First-principles data

PET-OMAD-S (machine-learned potential) gives YCu2Si in Cmcm a V/N of 16 A^3/atom.
PET-MAD-S 1.6 (machine-learned potential) predicts that Pb2HgSe2Te in Cm has a V/N of 32 A^3/atom.
Stillinger-Weber (force field) gives Hg4ZnSeTe4 in R3m (-0.5% uniaxial strain along [0001]) a V/N of 31 A^3/atom.
PBEsol gives BaBi2Se6 in P-31m a V/N of 32 A^3/atom.
rVV10 gives C2H3N5O2 in P212121 a V/N of 10 A^3/atom. Measurements on it find a volume of 9.82 Å³/atom (293 K, diffraction).
r²SCAN predicts that YSc2Hf3N6 in C2/m (+3% biaxial strain in the (010) plane) has a V/N of 12 A^3/atom.
LAK predicts that B2Sb3N4P in I-4m2 has a V/N of 14 A^3/atom.
r2SCAN+D3(BJ) predicts that C6H11NO5 in P1 (at 2 GPa) has a V/N of 7 A^3/atom. In experiments on C6H11NO5 (P1) at ambient pressure, the volume is 8.15 Å³/atom (150 K, diffraction).
PBEsol predicts that dicesium uranyl tetrabromide in C2/m has a V/N of 32 A^3/atom. As measured, Cs2UO2Br4 (P21/c) has a volume of 33.64 Å³/atom (diffraction).
r²SCAN predicts that epsilon-Cu3Sn in Pmmn (-1.2% uniaxial strain along [010]) has a V/N of 14 A^3/atom. Experiment gives unstrained Cu3Sn (Pmmn) a volume of 14.05 Å³/atom (diffraction).
PET-OMat-S (machine-learned potential) gives Ce2PdIn8 in P4/mmm (at 4 GPa) a V/N of 24 A^3/atom.
rev-vdW-DF2 gives GeSiC2 in R3m a V/N of 12 A^3/atom.
PBEsol gives BeCaO2 in I-42d (+1% biaxial strain in the (001) plane) a V/N of 10 A^3/atom.
HSE06 gives Rb2MgBr2Cl2 in I4/mmm a V/N of 31 A^3/atom.
PET-OMat-S (machine-learned potential) predicts that Fe14CoCd in Cmmm (+1.2% biaxial strain in the (001) plane) has a V/N of 12 A^3/atom.
r2SCAN+D3(BJ) gives bcc Ar in Im-3m (remark: doubtful: two programs disagree under rVV10) a V/N of 38 A^3/atom.